Computed values

At the rVV10 level, Y2H2SeS3 [Pm] (-0.75% uniaxial strain along [010]) shows a volume of 22.1 Å³ per atom. At the DFT (r2SCAN) level, ordered ZnTe0.25Se0.75 [Pm-3m] shows a volume of 20.0 Å³ per atom. According to DFT (PBEsol), InGe2 [C2/m] has a volume of 20.7 Å³ per atom. According to hybrid DFT (HSE06), B2 PdIn (+2.25% uniaxial strain along [111]) has a volume of 17.6 Å³ per atom. According to AM05, Na3TeF [Pm-3m] has a volume of 21.0 Å³ per atom. According to DFT (r2SCAN), Hg3In3As2PSe3 [Cm] (+4.5% biaxial strain in the (010) plane) has a volume of 30.1 Å³ per atom. At the DFT (LDA) level, Pb3O4 (trilead tetraoxide) [Pbam] shows a volume of 15.7 Å³ per atom. Measurements on Pb3O4 (P42/mbc) find a volume of 18.20 Å³/atom (293 K, diffraction). According to DFT (PBEsol), MgTiN2 [R-3m] (+2% biaxial strain in the (0001) plane) has a volume of 10.0 Å³ per atom. At the DFT (LDA) level, MgTaPt2 [P4/mmm] shows a volume of 15.2 Å³ per atom. According to DFT (LDA), TaMoAs2 [Imm2] (-1% biaxial strain in the (100) plane) has a volume of 16.0 Å³ per atom. At the DFT (r2SCAN) level, Ge3Sn3Se2Te4 [C2/m] shows a volume of 28.5 Å³ per atom. At the hybrid DFT (HSE06) level, CaTaNO2 [P4mm] shows a volume of 13.4 Å³ per atom. According to MACE-MPA-0 (machine-learned potential), ScAu [P4/nmm] has a volume of 20.5 Å³ per atom. Measurements on ScAu (Pm-3m) find a volume of 19.14 Å³/atom (diffraction). At the PET-OMat-S+D3(BJ) (machine-learned potential) level, ordered Si0.5Ge0.5Cl2 [Pmn2_1] shows a volume of 28.8 Å³ per atom. At the r2SCAN+rVV10 level, ordered Cd0.6Hg0.4Se [R3m] shows a volume of 28.6 Å³ per atom. According to HSEsol, CdPt5P [P4/mmm] has a volume of 15.2 Å³ per atom. According to revPBE0+SOC, InGa5ScP7 [R3m] has a volume of 22.2 Å³ per atom. According to DFT (PBEsol), ordered Mo0.5W0.5Ge2 [Cmmm] has a volume of 14.9 Å³ per atom. At the DFT (PBEsol) level, WC-type tantalum(IV) carbide shows a volume of 11.3 Å³ per atom. In experiments on TaC (Fm-3m), the volume is 11.04 Å³/atom (diffraction). At the PET-OMat-S (machine-learned potential) level, HfVNi2Ge4 [P4mm] shows a volume of 14.9 Å³ per atom. At the DFT (r2SCAN) level, γ-molybdenum monocarbide [P-6m2] (+1% biaxial strain in the (0001) plane) shows a volume of 10.5 Å³ per atom. According to rSCAN, NaCdP [F-43m] has a volume of 21.6 Å³ per atom. According to DFT (PBEsol), Mn3Pt [Pm-3m] has a volume of 11.6 Å³ per atom. At the DFT (LDA) level, chalcopyrite CdGeAs2 [I-42d] (at 2 GPa) shows a volume of 23.5 Å³ per atom.